DFT results

[PET-OMAD-S (machine-learned potential)] CrB-type VB (space group Cmcm), +2.4% biaxial strain in the (100) plane, other dimensions held (remark: without LO-TO splitting): highest optical phonon frequency at Γ = 712 cm^-1
[GGA-PBEsol] Cu6BSn2 (space group Fm-3m) (remark: without LO-TO splitting): highest optical phonon frequency at Γ = 519 cm^-1
[r2SCAN meta-GGA] TiNbMoPt (space group F-43m) (remark: without LO-TO splitting): highest optical phonon frequency at Γ = 229 cm^-1
[HSE06 hybrid DFT] Ca2AgGa (space group Fm-3m) (remark: without LO-TO splitting): highest optical phonon frequency at Γ = 191 cm^-1
[GGA-PBEsol] chalcopyrite ZnSnAs2, uniaxial strain ∥ [001]: -2.4%, transverse dimensions constant (remark: without LO-TO splitting): highest optical phonon frequency at Γ = 248 cm^-1
[HSE06 hybrid DFT] Nb2WB6 (space group R-3m), on the lattice of Mo2WB6 (remark: without LO-TO splitting): highest optical phonon frequency at Γ = 884 cm^-1
[r2SCAN meta-GGA] Ta2VMo2 (space group R-3m) (remark: without LO-TO splitting): highest optical phonon frequency at Γ = 231 cm^-1
[r2SCAN meta-GGA] ordered Cd0.5Zn0.5S0.75Se0.25 (space group R3m) (remark: without LO-TO splitting): highest optical phonon frequency at Γ = 328 cm^-1
[PET-MAD-S 1.6 (machine-learned potential)] VNb2 (space group Cmmm) (remark: without LO-TO splitting): highest optical phonon frequency at Γ = 228 cm^-1
[GGA-PBEsol] Li5PS (space group P4/mmm) (remark: without LO-TO splitting): highest optical phonon frequency at Γ = 484 cm^-1
[GGA-PBEsol] MnP-type PtGe, (001) in-plane biaxial strain of -1.5% (remark: without LO-TO splitting): highest optical phonon frequency at Γ = 257 cm^-1
[r2SCAN meta-GGA] scheelite-type CaMoO4 (space group I41/a), uniaxially strained by +1% along [001] (remark: without LO-TO splitting): highest optical phonon frequency at Γ = 894 cm^-1; vs experimental value: unstrained CaMoO4 (I41/a): highest zone-centre phonon 877 cm⁻¹ (Raman spectroscopy)
[MACE-MPA-0 (machine-learned potential)] CaYCuAg (space group F-43m) (remark: without LO-TO splitting): highest optical phonon frequency at Γ = 174 cm^-1
[r2SCAN meta-GGA] BaCu2GeS4 (space group P3121), +1.6% biaxial strain in the (0001) plane, other dimensions held (remark: without LO-TO splitting): highest optical phonon frequency at Γ = 376 cm^-1
[r2SCAN meta-GGA] Zr2Se (space group P63/mmc), +1.5% biaxial strain in the (11-20) plane (remark: without LO-TO splitting): highest optical phonon frequency at Γ = 229 cm^-1
[r2SCAN meta-GGA] Ir5Rh3 (space group P4/mmm) (remark: without LO-TO splitting): highest optical phonon frequency at Γ = 215 cm^-1